First-principles data

## LaScGe [I4/mmm]
PET-OMAD-S (machine-learned potential) results
V/N: 25 Å³ per atom

## CsMnCl3 [R-3m], +3% uniaxial strain along [1-100], other dimensions held
DFT (PBEsol) results
remark: not the ground state; doubtful
hole eff. mass (directional harmonic avg.): 1.390 m₀

## Cu2GaAlO4 [C2/m]
PBE+U results
V/N: 11 Å³ per atom

## L11 PtAg [R-3m]
DFT (PBE) results
ρ: 15.34 g/cm3
average distance from each atom to its closest neighbor: 2.818 Å
cell parameter a: 2.818 Å
length of lattice vector c: 14.30 Å
mean distance between the silver site and the 12 closest atoms: 2.852 Å

## anatase-type SnO2
DFT (PBEsol) results
V/N: 14 Å³ per atom
experiment: SnO2 (P42/mnm): volume 11.92 Å³/atom (diffraction)

## AgTaS3 [R3c]
DFT (r2SCAN) results
electron effective mass: 0.48 m₀

## CsVAs2Te7 [C2]
BLYP results
net magnetic moment μ: 0.2 Bohr magnetons per atom

## Ga2B4N5P [P3m1], on the lattice of Al2B4N5P
rev-vdW-DF2 results
average distance from each atom to its closest neighbor: 1.726 Å
mean distance between the gallium site and the 3 closest atoms: 1.895 Å